Simulation summary

Task: estimate the LDA result for InScZnO₄ (R3m).
Answer: energy of formation -2.45 eV/atom

Task: estimate the PBEsol result for Co (Fm-3m).
Answer: density of states within about 0.2 eV of the Fermi level 1.120 states/eV per atom, mean Fermi velocity 3.857 10⁵ m/s, spin polarisation near the Fermi level -73.16 % and largest spin moment on one atom 1.690 μB
As measured, Co (cubic close-packed (fcc), nanocrystalline, Fm-3m) has an ordered moment of 1.8 μB (film, 21.6 nm, for Co, 300 K, SQUID magnetometry).

Q: What does revPBE give for W2P (I41/amd)?
A: The density of states within about 0.2 eV of the Fermi level is 1.263 states/eV per atom.

Q: What does r²SCAN+rVV10 give for VMoSe4 (P-6m2) (on the lattice of NbMoSe4)?
A: The net moment is 0.17 μB/atom.

Task: estimate the r2SCAN result for PtPdSi (F4̄3m) (using the PtNiSi cell parameters).
Answer: density of states within about 0.2 eV of the Fermi level 0.395 states/eV per atom and mean Fermi velocity 7.074 10⁵ m/s

Task: estimate the vdW-DF-cx result for PdGeO₂ (R3̄m) (+2.4% (0001) biaxial strain, out-of-plane dimension fixed).
Answer: computed band gap 0.00 eV

Task: estimate the MACE-MPA-0 (machine-learned potential) result for IrCu6Al (R-3m) (-2% biaxial strain in the (0001) plane).
Answer: energy relative to the unstrained cell 9.917 meV/atom and mean in-plane stress, positive in tension -6.421 GPa

Q: What does HSE06 give for a nanosheet of arsenic telluride (+0.75% uniaxial strain along the shortest lattice vector)?
A: The computed smallest direct gap is 1.221 eV.

Q: What does SevenNet-0 (machine-learned potential) give for Ca2Al3As3 (P4mm)?
A: The energy of formation is -0.46 eV/atom.

Task: estimate the PBEsol result for MoCoSi (Amm2).
Answer: longest distance from Mo to its first shell of neighbours 2.916 Å

Q: What does PBEsol give for Sn5OSe4 (I4/mmm)?
A: The energy of formation is -0.46 eV/atom.

Q: What does PBEsol+SOC give for CaCdZn₂O₄ (Amm2)?
A: The mean electron mass is 0.20 m_e.